When Cr2Te3 (P-31c) is measured, the ordered moment is 2.78 μB (for Cr, the largest of three Cr sites, by neutron scattering, on a single crystal). DFT (PBEsol) predicts that Cr2Te3 [R-3] (uniaxially strained by +1.2% along [0001]) has a maximum spin magnetic moment on a single atom of 2.755 μ_B, an energy relative to the unstrained structure of 0.437 meV per atom and a tension-positive uniaxial stress of 0.528 GPa.

When Mn2O3 (Pbca) is measured, the ordered moment is 3.1 μB (for Mn, 2 K, neutron powder diffraction). DFT (PBEsol) gives Mn2O3 [R-3c] (spins ferromagnetic) a maximum spin magnetic moment on a single atom of 1.680 μ_B.

PBE+U gives MnZn3P2O9 [C2/m] a maximum spin magnetic moment on a single atom of 4.660 μ_B.

DFT (PBEsol) predicts that MnZn4 [Im-3m] (uniaxially strained by -1% along [001]) (remark: not the ground state) has a maximum spin magnetic moment on a single atom of 2.777 μ_B, an energy relative to the unstrained structure of -0.055 meV per atom and a tension-positive uniaxial stress of 0.101 GPa.

PBE+U predicts that Ba6Y2Co4O15 [C2] has a maximum spin magnetic moment on a single atom of 2.970 μ_B.

r2SCAN+rVV10 gives orthorhombic FeSe [Cmme] (-0.75% (001) biaxial strain) a maximum spin magnetic moment on a single atom of 2.859 μ_B.

HSEsol predicts that Sr2TiFeO6 [P4/mmm] (cell parameters taken from Sr2RuFeO6) has a maximum spin magnetic moment on a single atom of 3.464 μ_B.

PBE+U gives Be3CoFe8O16 [P-4m2] a maximum spin magnetic moment on a single atom of 4.280 μ_B.

DFT (r2SCAN) gives Ca3RhCrO6 [R-3c] a maximum spin magnetic moment on a single atom of 2.870 μ_B.

DFT (r2SCAN) predicts that NaLiVF6 [P1] has a maximum spin magnetic moment on a single atom of 0.970 μ_B.

PBE+U predicts that Cd3Co3B4O12 [R3] has a maximum spin magnetic moment on a single atom of 2.720 μ_B.

DFT (PBE) predicts that Mn2SSe [P3m1] (-0.8% (10-10) biaxial strain) (remark: not the ground state) has a maximum spin magnetic moment on a single atom of 4.727 μ_B, an energy relative to the unstrained structure of 0.669 meV per atom and an average in-plane normal stress (+ tensile, − compressive) of -0.485 GPa.

DFT (PBE) gives LuCoNi4Pb [Pnma] a maximum spin magnetic moment on a single atom of 1.380 μ_B.

optB88-vdW predicts that CrTiCN [R3m] (-2% (0001) biaxial strain) (remark: doubtful) has a maximum spin magnetic moment on a single atom of 1.268 μ_B.

DFT-LDA gives MgNiO2 [R-3m] a maximum spin magnetic moment on a single atom of 1.510 μ_B.

DFT-LDA predicts that NiIBr [R3m] has a maximum spin magnetic moment on a single atom of 1.244 μ_B.